Simulation summary

When C₁₄H₂₀N₂O₂ (P2₁/c) is calculated with HSE06, the theoretical band gap is 4.05 eV. When K2TiSi3O9 (R3) is calculated with HSE06, the theoretical band gap is 5.34 eV. We ran HSE06 on BiCdO₂I (P2₁/m) and found that its theoretical band gap is 3.09 eV. Experiment gives BiCdO2I (alloy, I4/mmm) a band gap of 2.52 eV (nanostructure, optical absorption edge). When C3H2KN5O5 (P21/c) is calculated with HSE06, the theoretical band gap is 3.07 eV. When BiVO₃F (P2₁/c) is calculated with HSE06, the theoretical band gap is 3.37 eV. We ran HSE06 on BiSiSe3 (R-3) and found that its theoretical band gap is 1.30 eV. We ran HSE06 on SrEuBr₄ (P2/m) and found that its theoretical band gap is 3.44 eV. We ran r²SCAN+rVV10 on Rb₃LaTm₂S₆ (C2/m) (remark: 4f levels left out) and found that its theoretical band gap is 2.75 eV.